DFT results

Calculations on trigonal tellurium (-1.5% axial strain in the [1-100] direction) with PET-OMat-S+D3(BJ) (machine-learned potential) (remark: without LO-TO splitting) yield a highest Γ-point phonon frequency of 135 1/cm. Experimentally, unstrained Te (hexagonal (trigonal) tellurium, P3121) has a highest zone-centre phonon of 141.1 cm⁻¹ (Raman).

Calculations on merenskyite (palladium ditelluride) with rev-vdW-DF2 (remark: without LO-TO splitting) yield a highest Γ-point phonon frequency of 177 1/cm.

With GGA-PBEsol, we obtain for ruthenium monosilicide (RuSi) in P2<sub>1</sub>3 (using the CoSi cell parameters) (remark: without LO-TO splitting) a highest Γ-point phonon frequency of 579 1/cm.

With GGA-PBEsol, we obtain for Ga<sub>7</sub>P<sub>4</sub>As<sub>3</sub> in R3 (-0.5% (0001) biaxial strain) (remark: without LO-TO splitting) a highest Γ-point phonon frequency of 374 1/cm.

Calculations on In3GaPSb3 in Pmm2 (+0.75% biaxial strain in the (001) plane) with GGA-PBEsol (remark: without LO-TO splitting) yield a highest Γ-point phonon frequency of 273 1/cm.

With GGA-PBEsol, we obtain for silver(I) bromide (AgBr) in Fm-3m (using the AgCl cell parameters) (remark: without LO-TO splitting) a highest Γ-point phonon frequency of 132 1/cm. Experiment gives unstrained AgBr (Fm-3m) a highest zone-centre phonon of 79 cm⁻¹ (290 K, far-infrared reflection).

With r2SCAN+D3(BJ), we obtain for ordered W<sub>0.25</sub>Mo<sub>0.75</sub>Se<sub>2</sub> in P-6m2 (remark: without LO-TO splitting) a highest Γ-point phonon frequency of 357 1/cm.

Calculations on thallium gallium telluride (TlGaTe<sub>2</sub>) in I4/mcm (uniaxial [001] strain of -4.5%, laterally clamped) with GGA-PBEsol (remark: without LO-TO splitting) yield a highest Γ-point phonon frequency of 228 1/cm.

With DFT-LDA, we obtain for ordered In<sub>0.5</sub>Ga<sub>0.5</sub>S in P-6m2 (remark: without LO-TO splitting) a highest Γ-point phonon frequency of 351 1/cm.

With GGA-PBEsol, we obtain for 10H-silicon carbide in P3m1 (+2.4% (0001) biaxial strain) (remark: without LO-TO splitting) a highest Γ-point phonon frequency of 920 1/cm. Experiment gives unstrained SiC (3-layer polytype, F-43m) a highest zone-centre phonon of 795 cm⁻¹ (Raman).

With GGA-PBEsol, we obtain for rock salt germanium carbide (-1.5% (001) biaxial strain) (remark: without LO-TO splitting) a highest Γ-point phonon frequency of 294 1/cm.

With r²SCAN, we obtain for MnPtGa in F-43m (remark: not the ground state; without LO-TO splitting) a highest Γ-point phonon frequency of 197 1/cm.